In experiments on ZnSe (P63mc), the volume is 22.39 Å³/atom (diffraction). At the DFT (PBEsol) level, wurtzite ZnSe shows a cell volume per atom of 22.5 Å3/atom.
According to DFT (PBEsol), Al2PAs (P3m1) (+1.2% biaxial strain in the (11-20) plane) has a cell volume per atom of 22.0 Å3/atom.
Experimentally, unstrained AlAs (F-43m) has a volume of 22.67 Å³/atom (diffraction). According to PET-OMAD-S (machine-learned potential), AlAs (uniaxial strain ∥ [110]: -2.4%) has a cell volume per atom of 22.6 Å3/atom.
When unstrained Li2Se (Fm-3m) is measured, the volume is 18.05 Å³/atom (diffraction). According to PBE+D3(BJ), antifluorite Li2Se (Fm-3m, #225) (ε_biax = -1% in the (111) plane) has a cell volume per atom of 16.5 Å3/atom.